Simulation summary

In experiments on TiH2 (Fm-3m), the volume is 7.25 Å³/atom (diffraction). PET-MAD-S 1.6 (machine-learned potential) gives δ-TiH2 (Fm-3m) an atomic volume of 7 Å^3/atom.